With PBE+D3(BJ), we obtain for a freestanding sheet of monoclinic Sb₄Se₃Te₃ (space group Pm) (1 layer) a formation energy of -0.10 eV/atom.
With WC, we obtain for tetragonal LaS (space group I4/mmm) a volume of 24.6 Å³/atom. In experiments on LaS (Fm-3m), the volume is 25.08 Å³/atom (diffraction).
Calculations on rhombohedral MgInAlO₄ (space group R3m) with DFT (PBEsol) yield a bulk modulus of 167 GPa.
With DFT (PBEsol), we obtain for hexagonal V₄SnGe₃H₄ (space group P-6m2) a density of 6.978 g/cm³, a mean distance to the nearest neighbour of 2.070 Å, a lattice constant a of 6.445 Å, a lattice constant c of 3.601 Å, a mean distance from Sn to its 12 nearest neighbours of 2.618 Å and a mean distance from Ge to its 12 nearest neighbours of 2.580 Å.